First-principles data

## NaLuF4 (P3)
HSE06 results
theoretical VBM–CBM gap: 9.7 eV

## tetragonal Mg-Pd-Cd compound MgPd$_{2}$Cd (P4/mmm), spin-unpolarized
r2SCAN results
volume: 16 Å³ per atom

## orthorhombic terbium nickel silicide (TbNiSi) (Pnma)
PBE results
remark: 4f levels left out
theoretical VBM–CBM gap: 0.0 eV

## orthorhombic Lu-Mn-Pd compound Lu$_{2}$MnPd$_{2}$ (Cmce)
r2SCAN results
D$_{calc}$: 10.19 g/cm3
atomisation energy per atom: 4.69 eV/atom
DOS at E$_{F}$: 0.549 per eV per atom

## monoclinic cobalt manganese oxide (Co$_{2}$MnO$_{5}$) (C2/c)
PBE results
volume: 9 Å³ per atom

## trigonal sodium titanium fluoride (Na$_{2}$TiF$_{6}$) (P$\bar{3}$m1)
r2SCAN results
ΔH$_{f}$: -3.4 eV/atom

## T2-Mo$_{5}$SiB$_{2}$, spin-unpolarized
r2SCAN results
volume: 13 Å³ per atom
experiment: Mo5SiB2 (I4/mcm): volume = 12.47 Å³/atom (diffraction)

## LaMgIn (P63/mmc), no spin
r2SCAN results
shear modulus μ: 25.6 GPa
Young's modulus: 65.3 GPa

## tetragonal Tl$_{2}$V$_{2}$Cl$_{5}$F (P4/mmm)
r2SCAN+U results
maximum local magnetic moment: 2.18 Bohr magnetons
magnetic polarization J: 0.00 T
energy by which FM order is favored over the best competing order: -38 meV per magnetic atom

## trigonal Hf$_{2}$CO$_{2}$ (P$\bar{3}$m1)
r2SCAN+rVV10 results
volume: 12 Å³ per atom

## hexagonal Hf$_{3}$Ta$_{2}$Si$_{3}$N (P6$_{3}$/mcm)
r2SCAN results
ΔH$_{f}$: -1.1 eV/atom

## monoclinic lanthanum iron silicide (La$_{2}$Fe$_{13}$Si$_{4}$) (C2/m)
PBE results
D$_{calc}$: 7.09 g/cm3
energy relative to competing phases: 77 meV atom⁻¹
atomisation energy per atom: 5.01 eV/atom
DOS at E$_{F}$: 0.92 per eV per atom

## tetragonal cesium magnesium hydride (Cs$_{2}$MgH$_{4}$) (I4/mmm)
PBE results
ΔH$_{f}$: -0.2 eV/atom

## tetragonal U-Co-Ga compound UCoGa$_{5}$ (P4/mmm)
r2SCAN results
maximum local magnetic moment: 2.16 Bohr magnetons
magnetic polarization J: 0.00 T
spin polarization ratio at the Fermi energy (absolute value): 0.0 %
energy by which FM order is favored over the best competing order: -81 meV per magnetic atom

## TlHgF3 (R3c)
r2SCAN results
ΔH$_{f}$: -1.7 eV/atom

## AgHgI3 (Cc)
r2SCAN+rVV10 results
compression modulus: 16 GPa